Compound, Space group, Case, Functional, Formation energy [eV/atom], lab value
Ta4GeTe, P4/nmm, -, r2SCAN+rVV10, -0.06, -
HfZr2C2, P-3m1, -, r²SCAN, -0.87, -
Na2InIrS4, P2/m, -, r²SCAN, -0.96, -
Hf2Pt2InSb, I-42d, -, r2SCAN+rVV10, -1.02, -
Tl2PbO2, R-3m, -, r²SCAN, -0.79, -
Sb2OSe2, C2/m, -, HSE06+D3, -0.61, -
FeTe, I-4m2, -, r²SCAN, 0.05, -
BaSrSiO3(CN2), R3c, -, r²SCAN, -2.22, -
Li2ZnS2, P3m1, -, r²SCAN, -1.26, -
SnSe2, R-3m, -, r2SCAN+rVV10, -0.44, "SnSe2 (P-3m1): formation enthalpy = -120 kJ/mol (298 K, thermochemical tables)"
Fe7Ga, I4/mmm, -, r²SCAN, -0.06, -
Ni(BrO3)2, P3, -, r2SCAN+U, -0.19, -
In4S5, P-3m1, -, GGA-PBEsol, -0.53, -
TiPo2O6, Pbcn, -, HSE06, -1.67, -
ScHf3C4, R-3m, -, r²SCAN, -0.91, -
Cu2InBS4, I-4, -, HSE06, -0.53, -
CsPbBi, C2221, -, r2SCANh, -0.45, -
Li3PSe4, Pmn21, -, r2SCAN+rVV10, -0.88, -
alpha-PtO2, P-3m1, -, r2SCAN+U, -0.67, "PtO2 (phase not stated): formation enthalpy = -134 kJ/mol, or -0.464 eV/atom (298 K)"
Co2Ga2GeO8, C2/m, no spin, r2SCAN+U, -1.65, -
MgPtGe, F-43m, -, r²SCAN, -0.61, -
Fe3Co2NiSi2, P-4m2, -, r²SCAN, -0.35, -
HfW2N4, Pmc21, -, r²SCAN, -1.09, -
VO2(B), C2/m, -, r²SCAN, -2.64, "V2O4 (α, P21/c): formation enthalpy = -341.1 kcal/mol (298 K)"
Ti3Ru2OsP3, Amm2, -, r2SCAN+rVV10, -1.05, -
TaW8, I4/mmm, -, r²SCAN, -0.05, -
Ti2V5C4N3, R-3m, -, r²SCAN, -1.00, -
PtSiS, Pca21, -, HSE06, -0.85, -
GeSb2Te4, Pnma, -, r²SCAN, -0.07, "GeSb2Te4 (layered tetradymite-like, R-3m): formation enthalpy = -79.14 kJ/mol (298 K, silver-saturated, extrapolated from 455-505 K, EMF of galvanic cells)"
Ca2Pd2Pt2P3, I-4m2, -, r²SCAN, -1.06, -
NaCaAg2, Fm-3m, -, r²SCAN, -0.12, -
Mo2SiSe2S4, P-3m1, -, optB86b-vdW, -0.75, -